{"formula": "ordered W0.5Mo0.5O3", "sg": "Pmn21", "case": "(010) in-plane biaxial strain of +2%, no out-of-plane cell relaxation", "xc": "r2SCAN+rVV10", "theoretical direct gap Eg,dir [eV]": 2.804}
{"formula": "Y2Pd2SiTe", "sg": "R3m", "xc": "DFT (PBEsol)", "theoretical direct gap Eg,dir [eV]": 0.539}
{"formula": "Sc2GaAlS6", "sg": "R3", "xc": "GW (G₀W₀@PBE)", "theoretical direct gap Eg,dir [eV]": 2.833}
{"formula": "Ga4PAs3", "sg": "Pm", "lab value": "Ga4PAs3 (alloy, F-43m): band gap = 1.72 eV (film, photoluminescence)", "xc": "HSE06@PBE", "theoretical direct gap Eg,dir [eV]": 1.500}
{"formula": "GeZr2O6", "sg": "C222", "xc": "HSEsol", "theoretical direct gap Eg,dir [eV]": 6.191}
{"formula": "WSeTe", "sg": "P-6m2", "case": "on the lattice of ReSeTe", "xc": "DFT (PBEsol)", "theoretical direct gap Eg,dir [eV]": 0.465}
{"formula": "BaO2", "sg": "Cmmm", "xc": "DFT (PBE)", "remark": "doubtful: it relaxed to a cell whose proportions differ from the given one's by over 8%", "theoretical direct gap Eg,dir [eV]": 2.603}
{"formula": "ordered W0.5Mo0.5Se2", "sg": "P-3m1", "case": "(0001) in-plane biaxial strain of +3%, no out-of-plane cell relaxation", "lab value": "unstrained W0.5Mo0.5Se2 (alloy, P63/mmc): smallest direct gap = 1.56 eV (optical absorption at room temperature)", "xc": "rev-vdW-DF2", "theoretical direct gap Eg,dir [eV]": 1.004}
{"formula": "Al7PAs6", "sg": "Imm2", "case": "(001) in-plane biaxial strain of +1%, no out-of-plane cell relaxation", "xc": "DFT (PBE)", "theoretical direct gap Eg,dir [eV]": 1.473}
{"formula": "CuSbCl4", "sg": "C2/m", "xc": "PBEsol0", "theoretical direct gap Eg,dir [eV]": 2.786}
{"formula": "rock-salt RbH", "sg": "Fm-3m", "case": "-3% biaxial strain in the (001) plane, other dimensions held", "lab value": "unstrained RbH (Fm-3m): optical gap = 4.91 eV (at an unstated temperature, by optical transmission)", "xc": "DFT (PBEsol)", "theoretical direct gap Eg,dir [eV]": 2.621}
{"formula": "HfSi2O6", "sg": "C222", "xc": "PBE0@PBE", "theoretical direct gap Eg,dir [eV]": 7.638}
{"formula": "TlInClBr", "sg": "P4mm", "case": "+2% [001] uniaxial strain", "xc": "DFT (PBEsol)", "theoretical direct gap Eg,dir [eV]": 1.730}
{"formula": "rhombohedral GeSe", "sg": "R3m", "lab value": "GeSe (orthorhombic layered, Pnma): smallest direct gap = 1.21 eV (300 K, photoreflectance)", "xc": "DFT (PBE)", "theoretical direct gap Eg,dir [eV]": 0.500}
{"formula": "YScAl2O6", "sg": "P-3m1", "case": "+1.2% biaxial strain in the (10-10) plane", "xc": "hybrid DFT (HSE06)", "theoretical direct gap Eg,dir [eV]": 5.891}
{"formula": "ordered Ge0.75Si0.25", "sg": "R-3m", "case": "[11-20], [1-100] shear strain component = +4.5%", "xc": "LAK", "theoretical direct gap Eg,dir [eV]": 0.731}
{"formula": "HfSn2GeO8", "sg": "Pmmm", "case": "(100) plane strained biaxially by -0.8%", "xc": "PBE0@PBE", "theoretical direct gap Eg,dir [eV]": 3.836}
{"formula": "Al3PAsSb", "sg": "P3m1", "case": "on the lattice of Ga3PAsSb", "xc": "mBJ", "theoretical direct gap Eg,dir [eV]": 1.372}
{"formula": "ordered Cd0.5Zn0.5Se", "sg": "P3m1", "lab value": "Cd0.5Zn0.5Se (alloy, F-43m): band gap = 2.1 eV (experimental value quoted from Adachi's 2009 compilation)", "xc": "PBE+D4", "theoretical direct gap Eg,dir [eV]": 0.702}
{"formula": "CsMgI3", "sg": "P63/mmc", "case": "on the lattice of CsMnI3", "lab value": "unstrained CsMgI3 (CsNiCl3 type, P63/mmc): band gap = 4.8 eV (approximate value)", "xc": "DFT (LDA)", "theoretical direct gap Eg,dir [eV]": 3.070}
{"formula": "BSb", "sg": "F-43m", "xc": "LDA (VWN)", "theoretical direct gap Eg,dir [eV]": 2.471}
{"formula": "Na3BN2", "sg": "P21/c", "case": "(100) plane strained biaxially by +1.6%", "xc": "rev-vdW-DF2", "theoretical direct gap Eg,dir [eV]": 1.786}
{"formula": "MgCdPI", "sg": "P3m1", "case": "(0001) plane strained biaxially by +0.5%", "xc": "PBE+D3(BJ)", "theoretical direct gap Eg,dir [eV]": 0.454}
{"formula": "ordered KCl0.75Br0.25", "sg": "R-3m", "case": "(0001) plane strained biaxially by +1%", "xc": "hybrid DFT (HSE06)", "theoretical direct gap Eg,dir [eV]": 5.919}